formula	space group	case	theory	remark	result	measured
SbCl3F6	P-1, No. 2	-	r2SCAN+D4	-	atomic volume 18.1 Å^3/atom	SbCl3F6 (Cmce): volume = 18.11 Å³/atom (130 K, diffraction)
V4Mn2O13	C2, No. 5	-	r2SCAN+U	-	E_f -2.19 eV/atom	-
Lu2Pm4O9	Cm, No. 8	-	r2SCAN	-	ρ_calc 8.19 g cm⁻³; energy above the convex hull of competing phases 33 meV atom⁻¹	-
Na3Rb2IO6	C2/m, No. 12	-	r2SCAN+rVV10	-	net magnetization 0.00 Bohr magnetons per atom	-
Cs3FrCl4	Im-3m, No. 229	-	DD-RSH-CAM with spin-orbit coupling	-	calculated band gap E_g 8.26 eV	-
PbCdSe2O8	P321, No. 150	-	r2SCAN	-	E_f -0.97 eV/atom	-
BaBe2(BO3)2	C2/m	-	r2SCAN	-	elastic bulk modulus 87 GPa; G-modulus 41 GPa; elastic modulus 105 GPa	-
Cu(HCO2)2	P21/c	-	r2SCAN	-	largest atom-resolved magnetic moment 0.67 Bohr magnetons; saturation magnetic polarisation J_s 0.00 T; energy change from FM to the most stable non-FM ordering -23 meV per magnetic atom	-
Mn5Ge3N	P63/mcm	-	r2SCAN	-	ρ_calc 7.02 g cm⁻³; cohesive energy 3.83 eV/atom; DOS at E_F 0.424 per eV per atom	-
TaPO2N2	Cc, No. 9	-	r2SCAN+rVV10	-	net magnetization 0.00 Bohr magnetons per atom	-
hexagonal cesium cadmium bromide	-	-	r2SCAN+rVV10	-	net magnetization 0.00 Bohr magnetons per atom	-
LaMoN3	Pna21	-	r2SCAN	-	calculated smallest direct band-gap energy E_g,dir 1.15 eV	-
Eu2Li4KSb4	Immm, No. 71	-	r2SCAN	-	G-modulus 23.7 GPa; elastic modulus 56 GPa	-
AuLi3O3	P4_2/mnm, No. 136	-	r2SCAN	-	ρ_calc 5.98 g cm⁻³; energy above the convex hull of competing phases -22 meV atom⁻¹; cohesive energy 3.89 eV/atom	density = 5.93 g/cm³ (powder, from unit cell)
Na3Mg2NbO6	C2/m	-	r2SCAN	-	net magnetization 0.00 Bohr magnetons per atom	-
TiNaRbO3	C2/c, No. 15	-	r2SCAN+rVV10	-	bulk modulus 72 GPa	-
ZrCl (zirconium monochloride)	P-3m1, No. 164	-	r2SCAN+rVV10	the magnetic order is undecided	largest atom-resolved magnetic moment 0.07 Bohr magnetons; saturation magnetic polarisation J_s 0.04 T; absolute value of the spin polarization at E_F 39 %; energy change from FM to the most stable non-FM ordering 3 meV per magnetic atom	-
NiAs-type cobalt(II) sulfide	-	-	r2SCAN	-	ρ_calc 5.78 g cm⁻³; energy above the convex hull of competing phases 102 meV atom⁻¹; cohesive energy 4.21 eV/atom; DOS at E_F 0.52 per eV per atom	density = 5.95 g/cm³, cohesive energy = 4.1 eV per atom
MnFeCo3	Cm	-	r2SCAN	-	largest atom-resolved magnetic moment 3.36 Bohr magnetons; saturation magnetic polarisation J_s 2.38 T; absolute value of the spin polarization at E_F 43 %; energy change from FM to the most stable non-FM ordering 147 meV per magnetic atom	-
AlBe2CuSe4	Pmn2_1, No. 31	-	HSE06	-	calculated band gap E_g 3.32 eV	-
LuTaO4 (lutetium tantalate)	I4_1/a, No. 88	-	HSE06	-	calculated band gap E_g 6.03 eV	-
KAg4F4	I4/m	-	r2SCAN	-	ρ_calc 6.63 g cm⁻³; cohesive energy 3.24 eV/atom; DOS at E_F 0.059 per eV per atom	-
SnCoF6	R-3, No. 148	-	r2SCAN+U	-	atomic volume 13.4 Å^3/atom	volume = 13.65 Å³/atom (diffraction)
Li3Sc3Pd2Sn3	P3m1	-	r2SCAN	-	net magnetization 0.00 Bohr magnetons per atom	-
Cu2ZrLiP2	P-3m1, No. 164	ISPIN = 1	r2SCAN	-	ρ_calc 5.24 g cm⁻³; cohesive energy 4.37 eV/atom; DOS at E_F 0.26 per eV per atom	-
YSc4Si3	Cmcm	-	PBE	-	net magnetization 0.00 Bohr magnetons per atom	-
Nb3ZrO6	R-3, No. 148	-	PBE	-	ρ_calc 5.42 g cm⁻³; energy above the convex hull of competing phases -40 meV atom⁻¹; cohesive energy 7.22 eV/atom	-
Pt2Te3	R-3c, No. 167	-	optB86b-vdW	-	net magnetization 0.00 Bohr magnetons per atom	-
InBiBa2Se5	Cmc2_1, No. 36	-	r2SCAN	-	E_f -1.45 eV/atom	-
cubic spinel calcium ferrite	-	compare: mixture	PBEsol	-	PBEsol equilibrium volume 10.95 Å^3/atom; PBEsol formation enthalpy ΔH_f at 0 K -1.703 eV/atom; largest atomic magnetic moment calculated with the PBEsol functional 3.03 Bohr magnetons	CaFe2O4 (Pnma): formation enthalpy = -1480 kJ/mol (298 K, thermochemical tables)
CoVB2	Amm2, No. 38	ISPIN = 1	r2SCAN	-	G-modulus 177 GPa; elastic modulus 442 GPa	-
Bi2Sr4O	I4/mmm, No. 139	-	HSE06	-	atomic volume 31.6 Å^3/atom	-